First-principles data

## Cu₄AgNb (#216)
GGA-PBEsol results
unit cell dimension a: 6.796 Å
density ρ: 9.628 g/cc
average nearest-neighbor distance: 2.541 Å

## Pt₅Ge (#2)
DFT-LDA results
density of states within about 0.4 eV of the Fermi energy: 0.859 states/eV per atom

## CuMgF₄ (#14)
WC results
remark: doubtful: it includes the strain energy of another functional's geometry
E_f: -2.5 eV atom⁻¹

## Ti3VC2N2 (P4mm)
PET-OMAD-S (machine-learned potential) results
E_f: -1.4 eV atom⁻¹

## Pb₅S₂Se₃ (#139), -1.5% biaxial strain in the (001) plane
evGW0@r2SCAN results
theoretical energy band gap: 0.6 eV

## AlNbTi (#194)
HSE results
mean atomic volume: 17 Å^3/atom

## Fr₆Te₂SeS (#143)
r²SCAN results
remark: doubtful
conduction-band effective mass: 0.68 m_0

## TiP-type ZrAs, at 2.5 GPa
GGA-PBEsol results
density of states within about 0.2 eV of the Fermi energy: 0.291 states/eV per atom

## Al₆As₅N (#157)
r²SCAN results
mean atomic volume: 20 Å^3/atom

## Ga₂In₂Cd₄SrBa (#38)
r2SCAN+rVV10+SOC results
mean atomic volume: 26 Å^3/atom

## stannite HgCu₂GeS₄, +1.12% shear strain between [001] and [110]
GGA-PBEsol results
lowest optical-branch frequency at the BZ center (negative for an imaginary mode): 44.65 cm^-1

## PtK₂F₆ (#225)
vdW-DF2 results
bulk modulus B: 28 GPa

## AlRhRuTi (#44)
GGA-PBEsol results
density of states within about 0.4 eV of the Fermi energy: 0.151 states/eV per atom

## TiNBr (#166), on the lattice of ZrNBr
r2SCAN+D3(BJ) results
average nearest-neighbor distance: 2.194 Å
average distance from the Ti site to its 4 nearest neighbors: 2.070 Å

## TiAgAu (I4mm)
GGA-PBEsol results
remark: without LO-TO splitting
maximum zone-center phonon frequency (no LO-TO splitting): 231 cm^-1

## Ti2TaAlC2 (P63mc)
GGA-PBEsol results
remark: without LO-TO splitting
maximum zone-center phonon frequency (no LO-TO splitting): 674 cm^-1

## CrB-type YGe
AM05 results
density of states within about 0.2 eV of the Fermi energy: 0.487 states/eV per atom
Fermi-surface average of v_F: 4.697 10⁵ m/s

## GaAlSc₆N₂ (#225)
PET-OMat-S (machine-learned potential) results
lowest optical-branch frequency at the BZ center (negative for an imaginary mode): 110.5 cm^-1

## Cu₈VNb (#65)
GGA-PBEsol results
bulk modulus B: 172 GPa

## Mg2ZnO3 (Cmcm)
r²SCAN results
mean atomic volume: 9 Å^3/atom

## Pb₃MgSeSTe₂ (#6)
r²SCAN results
density ρ: 6.442 g/cc
average nearest-neighbor distance: 2.782 Å
unit cell dimension a: 7.416 Å
lattice parameter b: 4.523 Å
unit cell dimension c: 7.823 Å
β (conventional cell): 96.19 degrees

## TiScP₂ (#166), at 20 GPa
BEEF-vdW results
theoretical energy band gap: 0.0 eV

## Cr₂Ti₃ (#166), on the lattice of Ti3Mo2
r²SCAN results
lowest optical-branch frequency at the BZ center (negative for an imaginary mode): 92.55 cm^-1

## GaTaO4 (C2/m)
r²SCAN results
remark: doubtful
harmonic average of the effective mass of holes over crystal directions: 2.636 m_0

## Pb₂AlLaMg (#156)
GGA-PBEsol results
E_f: -0.2 eV atom⁻¹

## stannite Cu2CdSnS4 (I-42m), -1.2% uniaxial strain along [001]
PET-OMAD-S (machine-learned potential) results
mean atomic volume: 21 Å^3/atom

## Hg₅Cd₃S₆Se₂ (#156)
r²SCAN results
unit cell dimension a: 4.222 Å
unit cell dimension c: 27.61 Å
density ρ: 6.586 g/cc
average nearest-neighbor distance: 2.571 Å

## GePb₂Te₃ (#164), at 2 GPa
HSE results
remark: without LO-TO splitting
maximum zone-center phonon frequency (no LO-TO splitting): 150 cm^-1

## CdAu₂SiSe₃Te (#8)
HSE results
density ρ: 6.943 g/cc
average nearest-neighbor distance: 2.422 Å
unit cell dimension a: 9.111 Å
lattice parameter b: 8.321 Å
unit cell dimension c: 7.250 Å
β (conventional cell): 128.5 degrees

## Li₃TlKI₅ (#8)
r²SCAN results
E_f: -1.4 eV atom⁻¹

## cubic perovskite ZrBaO₃, +3% shear strain between [110] and [001]
r2SCAN+D3(BJ)-ATM results
remark: without LO-TO splitting
maximum zone-center phonon frequency (no LO-TO splitting): 512 cm^-1
experiment: unstrained ZrBaO3 (cubic perovskite, Pm-3m): highest zone-centre phonon = 516 cm⁻¹ (single crystal, infrared reflectivity with Kramers-Kronig analysis)

## Mg4N2Se (Cmcm)
GGA-PBEsol results
harmonic average of the effective mass of holes over crystal directions: 0.522 m_0
Hill-averaged shear modulus G_H: 53.04 GPa
modulus of elasticity (Hill average): 133.7 GPa
Poisson's ratio (Hill): 0.260
polycrystalline longitudinal sound velocity: 6.865 km/s